With r2SCAN+D4, we obtain for TiO(OH)2 (Amm2) a formation energy from the elements of -2.15 eV/atom.
Calculations on Li2CuNbS4 (P-42m, tetragonal) with DFT-r2SCAN yield a formation energy from the elements of -1.11 eV/atom.
Calculations on Tl2MgZrS4 (C2/c) with DFT-r2SCAN yield a formation energy from the elements of -1.28 eV/atom.
Calculations on Sn3OsWO4 (R3m, rhombohedral) with r2SCAN+rVV10 yield a formation energy from the elements of -1.24 eV/atom.
Experimentally, MgSiO3 (Pbca) has a formation enthalpy of -1546 kJ/mol (Pbca, 298 K). Calculations on enstatite (MgSiO3) with DFT-r2SCAN yield a formation energy from the elements of -3.07 eV/atom.
With r2SCAN+rVV10, we obtain for CsSnSb (P212121, orthorhombic) a formation energy from the elements of -0.40 eV/atom.
With DFT-r2SCAN, we obtain for Ca2PdAs (Fm-3m, cubic) a formation energy from the elements of -0.93 eV/atom.
With optB86b-vdW, we obtain for HfTaTe (P4/nmm, tetragonal) a formation energy from the elements of -0.44 eV/atom.
Calculations on Y3Ag2Hg3 (P-62m) with r2SCAN+rVV10 yield a formation energy from the elements of -0.42 eV/atom.
Calculations on BiSbSe3 (Pmn21, orthorhombic) with r2SCAN+D4 yield a formation energy from the elements of -0.31 eV/atom.
Calculations on RbFeCoH6 (P3m1) with DFT-r2SCAN yield a formation energy from the elements of -0.02 eV/atom.
With r2SCAN+rVV10, we obtain for Rb2AgAuBr6 (C2/m, monoclinic) a formation energy from the elements of -1.01 eV/atom.
Calculations on Mg7HgTa4O18 (P3, trigonal) with r2SCAN+rVV10 yield a formation energy from the elements of -2.94 eV/atom.
Calculations on KNaCl2 (Imma, orthorhombic) with r2SCAN+rVV10 yield a formation energy from the elements of -2.18 eV/atom.
Calculations on YSiB3O8 (P212121, orthorhombic) with DFT-r2SCAN yield a formation energy from the elements of -2.97 eV/atom.
Calculations on La2IO6Cl (P21/c, monoclinic) with DFT-r2SCAN yield a formation energy from the elements of -2.18 eV/atom.
Calculations on BaCaCdBiAs (Cmc21) with DFT-r2SCAN yield a formation energy from the elements of -0.96 eV/atom.
Calculations on Cs3KAu4 (Im-3m) with r2SCAN+rVV10 yield a formation energy from the elements of -0.28 eV/atom.
Calculations on LuCuZnSe3 (Cmc21, orthorhombic) with DFT-r2SCAN yield a formation energy from the elements of -1.10 eV/atom.
With DFT-r2SCAN, we obtain for MgIn2Se4 (P-42m, tetragonal) a formation energy from the elements of -0.93 eV/atom.
Calculations on BaSiS3 (P63/mmc, hexagonal) with DFT-r2SCAN yield a formation energy from the elements of -1.35 eV/atom.
Calculations on Cs3Bi (Fm-3m, cubic) with DFT-r2SCAN yield a formation energy from the elements of -0.48 eV/atom.
In the lab, AgI (iodargyrite, P63mc) shows a formation enthalpy of -61.8 kJ/mol (298 K). Calculations on AgI (R3m, rhombohedral) with DFT-r2SCAN yield a formation energy from the elements of -0.27 eV/atom.
Calculations on PrSmO2Te (P4/nmm) with DFT-r2SCAN yield a formation energy from the elements of -3.18 eV/atom.
Calculations on LuInGaAl (Pmmm) with DFT-r2SCAN yield a formation energy from the elements of -0.41 eV/atom.
Calculations on K2NaBP2 (R-3m) with r2SCAN+rVV10 yield a formation energy from the elements of -0.45 eV/atom.
Calculations on hexagonal antiperovskite Ba3SbN (P63/mmc) with DFT-r2SCAN yield a formation energy from the elements of -1.09 eV/atom.
Calculations on FePSe (P21/c) with DFT-r2SCAN yield a formation energy from the elements of -0.39 eV/atom.
With DFT-r2SCAN, we obtain for CsInSnTe4 (I-4, tetragonal) a formation energy from the elements of -0.61 eV/atom.
Calculations on LaGeAsO6 (P312, trigonal) with DFT-r2SCAN yield a formation energy from the elements of -2.30 eV/atom.
With DFT-r2SCAN, we obtain for SrRh3B2 (P6/mmm, hexagonal) a formation energy from the elements of -0.61 eV/atom.
When TaS2 (P63/mmc) is measured, the formation enthalpy is -354 kJ/mol (powder, Kubaschewski's thermochemical tables). Calculations on TaS2 (P63/mmc) with DFT (LDA) yield a formation energy from the elements of -1.16 eV/atom.